Computed values

crystal, space group, case, experiment, method, result
GeSi2, P-3m1, +2% biaxial strain in the (0001) plane, -, DFT-PBE, mean electron effective mass 0.14 electron masses
ordered Ga0.5Al1.5O3, R3, "+2% [11-20] uniaxial strain, lateral dimensions fixed", "Ga0.5Al1.5O3 (alloy, R-3c): band gap = 7.88 eV (film, XPS energy-loss onset)", HSE06@PBE, calculated smallest direct gap 6.391 eV